## Sr2MgHgAs4 in I-4m2
PBEsol results
volume: 24 Å³/atom

## TaNbC$_{2}$ in P-3m1, No. 164
PBEsol results
volume: 13 Å³/atom

## NaAlZr2O6 in Pmm2
SevenNet-l3i5+D3(BJ) (machine-learned potential) results
volume: 13 Å³/atom

## MoNb$_{2}$Si$_{3}$Ge$_{3}$ in C2, No. 5
PBEsol results
volume: 15 Å³/atom

## HfSi in P6$_{3}$/mmc, No. 194
PBEsol results
volume: 23 Å³/atom
experiment: HfSi (Pnma): volume = 16.97 Å³/atom (diffraction)

## Nb3ReS6Se2 in #44
rVV10 results
volume: 20 Å³/atom

## Ru$_{3}$Si in Fm-3m, No. 225
TM results
volume: 13 Å³/atom

## TiRhCoGe in R3m, No. 160, (0001) in-plane biaxial strain of +1.6%
PBEsol results
volume: 13 Å³/atom